Simulation summary

| Compound | Space group | Case | Functional | Remark | Result | observed |
|---|---|---|---|---|---|---|
| fct iron platinum | - | biaxial ε∥ = +1%, (001) plane | LDA | - | strain normal to the (001) plane -0.998 % | - |
| monoclinic AlGa3P3As | No. 8 | biaxial ε∥ = +3%, (001) plane | GGA-PBE | - | lattice constant a 13.44 Å; lattice constant b 4.053 Å; lattice constant c 6.706 Å; density 3.748 g/cm³; mean distance to the nearest neighbour 2.416 Å; shortest distance from P to its first shell of neighbours 2.384 Å | - |
| rhombohedral Li7SbO6 | No. 146 | - | GGA-PBEsol | - | density 3.422 g/cm³; mean distance to the nearest neighbour 1.919 Å; lattice constant a 5.553 Å; lattice constant c 14.52 Å; mean distance from the Sb site to its 6 nearest neighbours 2.016 Å | a = 5.393, c = 15.084 Å (diffraction) |
| hexagonal ZnCdSe2 | No. 186 | cell parameters taken from CdZnS2 | GGA-PBE | - | mean distance to the nearest neighbour 2.423 Å; mean distance from the Se site to its 4 nearest neighbours 2.471 Å | - |
| rhombohedral InScY2N4 | No. 160 | biaxial ε∥ = -3.6%, (0001) plane | GGA-PBE | - | lattice constant a 3.265 Å; lattice constant c 33.22 Å; density 6.394 g/cm³; mean distance to the nearest neighbour 2.318 Å; shortest distance from Y to its first shell of neighbours 2.356 Å; longest distance from Y to its first shell of neighbours 2.392 Å | - |
| tetragonal YGe2NbO8 | No. 82 | - | GGA-PBE | - | calculated smallest direct gap 3.010 eV | - |
| NiCu3 | Cmmm | at 3 GPa | WC | - | density of states within about 0.2 eV of the Fermi level 0.505 states/eV per atom; mean Fermi velocity 5.506 10⁵ m/s | - |
| orthorhombic TaAlLa2O7 | No. 65 | - | SevenNet-0+D3(BJ) (machine-learned potential) | without LO-TO splitting | top optical phonon 751 cm-1 | - |
| Mo6PtAl | P-4m2 | +3% uniaxial strain along [100], other dimensions held | GGA-PBE | - | density of states within about 0.4 eV of the Fermi level 0.768 states/eV per atom | - |
| ilmenite-type MnSnO3 | No. 148 | - | PBEsol+U | - | calculated smallest direct gap 1.043 eV | - |
| ScGaN2 | P3m1 | - | rSCAN | - | mean electron mass 0.28 m_e | - |
| cubic nickel disilicide | No. 225 | -2% uniaxial deformation along [001] | r²SCAN | - | volume 13.0 Å³/atom | unstrained NiSi2 (Fm-3m): volume = 13.17 Å³/atom (diffraction) |
| monoclinic ZnMgO2 | No. 6 | +2.25% shear, axes [001] and [010] | rigid-ion Morse (force field) | - | energy relative to the unstrained cell 0.551 meV/atom; shear stress 0.660 GPa | - |
| rhombohedral In2Ni3 | No. 166 | +3.6% shear, axes [11-20] and [1-100] | GGA-PBE | - | density of states within about 0.2 eV of the Fermi level 0.513 states/eV per atom; energy relative to the unstrained cell 3.164 meV/atom; shear stress 1.795 GPa | - |
| triclinic AlGaB2N4 | No. 1 | P1 site ordering, fraction of unlike pairs = 54% | GGA-PBEsol | - | calculated band gap 3.52 eV | - |
| trigonal Y2Ge2O5 | No. 164 | - | HSE | - | calculated band gap 1.33 eV | - |
| trigonal elemental selenium | No. 152 | +2% uniaxial deformation along [11-20] | PBE+D3(BJ) | - | lowest optical phonon at the zone centre (negative if imaginary) 123.5 cm⁻¹ | - |
| orthorhombic CdCsClI2 | No. 47 | biaxial ε∥ = -1%, (010) plane | GGA-PBE | doubtful | hole mass (harmonic mean over directions) 0.596 m_e | - |
| trigonal V2W2S7Te | No. 156 | - | PBE+D3(BJ) | - | density 6.432 g/cm³; mean distance to the nearest neighbour 2.407 Å; lattice constant a 3.194 Å; lattice constant c 24.01 Å; mean distance from the W site to its first shell of neighbours 2.406 Å | - |
| orthorhombic Hf2GeSiO8 | No. 35 | +1.8% shear, axes [001] and [100] | PET-OMat-S (machine-learned potential) | - | energy relative to the unstrained cell 1.221 meV/atom; shear stress 2.029 GPa | - |
| Ni3Si | Pm-3m | at 10 GPa | r²SCAN | - | volume 10.0 Å³/atom | - |
| 1T-hafnium(IV) selenide | - | +1.5% shear, axes [11-20] and [0001] | optB88-vdW | without LO-TO splitting | top optical phonon 219 cm-1 | - |
| C15 Ir2Y | No. 227 | biaxial ε∥ = -1%, (001) plane | r²SCAN | - | volume 17.7 Å³/atom | unstrained Ir2Y (Fd-3m): volume = 17.75 Å³/atom (diffraction) |
| K2LiVS4 | Fddd | +2% biaxial strain in the (001) plane | GGA-PBEsol | - | lattice constant a 5.879 Å; lattice constant b 12.84 Å; lattice constant c 21.67 Å; density 2.147 g/cm³; mean distance to the nearest neighbour 2.455 Å; shortest distance from V to its first shell of neighbours 2.150 Å | - |
| wurtzite GaN | P63mc | on the lattice of AlN | GGA-PBEsol | - | static permittivity 9.3 | unstrained GaN (P63mc): static permittivity = 9 (300 K) |
| Zr3TiO8 | I-42m | +2% biaxial strain in the (001) plane | GGA-PBE | - | volume 11.6 Å³/atom | - |
| trigonal Zn3CdS3Se | No. 156 | - | GGA-PBEsol | - | elastic Debye temperature 283.7 K | - |
| trigonal ZnCdEuP2 | No. 156 | (11-20) in-plane biaxial strain of +3%, no out-of-plane cell relaxation | MACE-MPA-0 (machine-learned potential) | - | energy relative to the unstrained cell 15.76 meV/atom; mean in-plane stress, positive in tension 3.581 GPa | - |
| ruthenium metal | - | biaxial ε∥ = -0.8%, (10-10) plane | GFN1-xTB (tight binding) | - | lowest optical phonon at the zone centre (negative if imaginary) 162.3 cm⁻¹ | - |
| cubic wolfram | No. 225 | - | GGA-PBE | - | density of states within about 0.2 eV of the Fermi level 1.326 states/eV per atom | - |
| tetragonal Pb2Cs2Cl3Br3 | No. 115 | - | rSCAN | - | mean electron mass 0.27 m_e | - |
| trigonal zirconium(IV) telluride | No. 164 | - | PBE+D3(BJ) | - | lattice constant a 3.878 Å; lattice constant c 6.543 Å; density 6.751 g/cm³; mean distance to the nearest neighbour 2.887 Å; shortest distance from Zr to another atom 2.887 Å | a = 3.952, c = 6.66 Å (hexagonal), density = 6.38 g/cm³ |